With r2SCAN+rVV10, we obtain for the Cu2ZnZr (1 1 0) surface [Fm-3m, no. 225] a workfunction of 4.07 eV. With LDA, we obtain for the (210) surface of Sc2Au [Pnma] a workfunction of 3.90 eV. With r2SCAN, we obtain for ordered Ba0.0625Ca0.9375S [Im-3m, no. 229] a formation energy from the elements of -2.44 eV per atom. Calculations on the AuScSi (20-23) surface [P-6m2, no. 187] with r2SCAN yield a specific surface energy of 1.51 J m-2. Calculations on beta-Ga2O3 (start: r²SCAN) with G₀W₀@r2SCAN yield a minimum over k of E_c(k) − E_v(k) in r2SCAN-based G0W0 of 4.94 eV and a r2SCAN-based G0W0 direct–fundamental gap difference of 0.09 eV. Measurements on it find a smallest direct gap of 4.9 eV (β, ARPES). Calculations on OsZr [Pm-3m, no. 221] with r2SCAN yield a formation energy from the elements of -0.62 eV per atom. Calculations on the (111) surface of Li2RhIn [F-43m] with r2SCAN+rVV10 yield a specific surface energy of 1.03 J m-2. Calculations on Cu26Ta [Fm-3m, no. 225] with r2SCAN yield a net spin moment of 0.00 μ_B/atom. Calculations on the Ga2LiRh (1 1 1) surface [Fm-3m, no. 225] (alt. termination) with r2SCAN+rVV10 yield a specific surface energy of 1.23 J m-2. With r2SCAN+rVV10, we obtain for the (111) surface of D022 TaNi3 [I4/mmm] (no spin) a workfunction of 4.57 eV. With r2SCAN+rVV10, we obtain for AlB2-type B2Ti [P6/mmm, no. 191] a net spin moment of 0.00 μ_B/atom. Calculations on the (105) surface of CaIr2Si2 [I4/mmm] with r2SCAN+rVV10 yield a specific surface energy of 1.86 J m-2. With HSE06, we obtain for Na7Lu8MgS16 [R-3m] a formation energy from the elements of -1.96 eV per atom. Calculations on beta-V2O5 [P21/m] with an optimally tuned hybrid yield a theoretical bandgap of 2.86 eV. As measured, V2O5 (layered bulk V2O5, Pmmn) has an optical gap of 2.35 eV (optical measurement from earlier literature). Calculations on AlSi31 [I-43m] with r2SCAN yield a bulk modulus B of 94 GPa. With r2SCAN, we obtain for Zn16S15Cl [I-43m] a formation energy from the elements of -0.92 eV per atom.